Computed values

NiAg$_{2}$Sn$_{4}$ (No. 12) by optB88-vdW (remark: doubtful: it includes the strain energy of another functional's geometry) → E$_{form}$ 0.0 eV atom⁻¹
CdZn$_{5}$SSe$_{5}$ (No. 156) by HSE → calculated E$_{gap}$ 2.3 eV
TiTe$_{3}$ (No. 123) by SCAN+rVV10 → DOS near E$_{F}$ (about ±0.2 eV) 0.457 states/eV per atom, ⟨v$_{F}$⟩ 8.363 10⁵ m/s, spin polarization near the Fermi level 43.73 %, maximum local spin moment 1.650 μB
CaNbS3 (Pm-3m) by GGA-PBEsol → E$_{form}$ -1.2 eV atom⁻¹
TiIr4Cu (F-43m) by MACE-MPA-0 (machine-learned potential) → longitudinal sound speed in the polycrystalline material 4.417 km s⁻¹, polycrystalline transverse sound velocity 1.967 km s⁻¹, Debye temperature (elastic) 264.1 K
Ti$_{2}$CoNiSi$_{2}$ (No. 160) by HISS → calculated E$_{gap}$ 0.0 eV
KTaO3 (Pm-3m) by r²SCAN → average volume per atom 13 A^3/atom [experiment: volume = 12.69 Å³/atom (298 K, diffraction)]
high tridymite (SiO$_{2}$) by rSCAN (remark: doubtful) → m$_{h}$* (harmonic average over directions) 1.491 m₀
Ni$_{5}$BiIn$_{9}$ (No. 157) by PET-OMat-S (machine-learned potential) → compression modulus 68 GPa
Ba$_{4}$AsTe$_{2}$Br (No. 139) by MS-B86bl → m$_{h}$* (harmonic average over directions) 0.595 m₀
PdPt2PTe (P21/m) by SCAN (remark: doubtful: it includes the strain energy of another functional's geometry) → E$_{form}$ -0.4 eV atom⁻¹
In2Ge2S7 (Fd-3m) by r²SCAN → density ρ 4.415 g/cm^3, mean nearest-neighbour distance 2.453 Å, a 12.17 Å, d$_{avg}$ (S site to first-shell neighbours) 2.447 Å
Ca$_{2}$HfFeO$_{6}$ (No. 225) by rMS-RPBEl → DOS near E$_{F}$ (about ±0.2 eV) 0.373 states/eV per atom, spin polarization near the Fermi level -100 %, maximum local spin moment 1.654 μB
CrFeNi$_{6}$ (No. 123) by r²SCAN → DOS near E$_{F}$ (about ±0.2 eV) 0.984 states/eV per atom, spin polarization near the Fermi level 12.75 %, maximum local spin moment 3.169 μB
Ni2B (I4/mcm) by GGA-PBEsol → DOS near E$_{F}$ (about ±0.2 eV) 0.612 states/eV per atom
GaSb (P42/mnm) by DFT-LDA → calculated E$_{gap}$ 0.0 eV [experiment: GaSb (sphalerite, F-43m): band gap = 0.72 eV (at Γ)]
Na2CaHfTe4 (P2/m), +1% biaxial strain in the (010) plane by r2SCAN+D3(BJ)-ATM → calculated E$_{g}$ (direct) 0.485 eV
D022 Pd$_{3}$In, -1.5% [100] uniaxial strain by PET-OMat-S (machine-learned potential) → E$_{strained}$ − E$_{unstrained}$ 0.988 meV/atom, stress along the uniaxial loading direction (positive for tension) -1.164 GPa
CoPdGeSi$_{3}$ (No. 160), in the CoNiGeSi$_{3}$ lattice by GGA-PBEsol → C33 316.6 GPa, C44 44.27 GPa, isotropic Poisson ratio (VRH) 0.405, longitudinal sound speed in the polycrystalline material 6.675 km s⁻¹, polycrystalline transverse sound velocity 2.664 km s⁻¹, Debye temperature (elastic) 380.2 K
Ca4RhAg3 (R-3m) by r²SCAN → E$_{form}$ -0.3 eV atom⁻¹
Cd$_{6}$S$_{2}$SeTe$_{3}$ (No. 8), ε$_{biax}$ = +2% in the (001) plane by GGA-PBEsol → conduction-band effective mass 0.05 m₀
Sr2CoO3Cl (P4/nmm), spins ferromagnetic by HSE (remark: doubtful: the run may have ended in a false, metastable or unconverged electronic or spin state) → calculated E$_{gap}$ 0.0 eV
TaRhCoZn (No. 216) by PET-OMat-S (machine-learned potential) (remark: without LO-TO splitting) → highest optical phonon frequency at Γ 202 cm-1
YLi$_{2}$RbCl$_{6}$ (#148) by GGA-PBEsol → arithmetic mean of the Voigt and Reuss shear moduli 8.12 GPa, E$_{Hill}$ 20.82 GPa, C11 34.09 GPa, C12 11.11 GPa, C13 7.79 GPa
SrIn$_{2}$CdCl$_{6}$ (No. 146), in the CaIn$_{2}$CdCl$_{6}$ lattice by PET-OMAD-S (machine-learned potential) → arithmetic mean of the Voigt and Reuss shear moduli 4.11 GPa, E$_{Hill}$ 11.78 GPa, C11 51.04 GPa, C12 45.16 GPa, C13 28.40 GPa, C33 23.48 GPa
EuFCl (No. 129), [001] axis strained by +2%, remaining dimensions unchanged by TASK → maximum local spin moment 6.621 μB
K$_{3}$MgZn$_{2}$Sb$_{3}$O$_{12}$ (No. 5) by HSE (remark: doubtful: it includes the strain energy of another functional's geometry) → E$_{form}$ -1.6 eV atom⁻¹
ThCr2Si2-type BaRh$_{2}$As$_{2}$ by WC → DOS near E$_{F}$ (about ±0.2 eV) 0.679 states/eV per atom
YAu (No. 63) by SCAN+rVV10 → average volume per atom 23 A^3/atom [experiment: YAu (Pm-3m): volume = 22.54 Å³/atom (diffraction)]
CdHg2S2Se (R3m), -0.75% biaxial strain in the (0001) plane by r²SCAN → E$_{strained}$ − E$_{unstrained}$ 0.933 meV/atom, average in-plane normal stress (+ tensile, − compressive) -0.672 GPa
Cs2PtF6 (P-3m1) by rev-vdW-DF2 → calculated E$_{gap}$ 2.6 eV
Sn$_{3}$Bi$_{2}$Se$_{3}$Te$_{3}$ (No. 12) by GGA-PBEsol → E$_{form}$ -0.3 eV atom⁻¹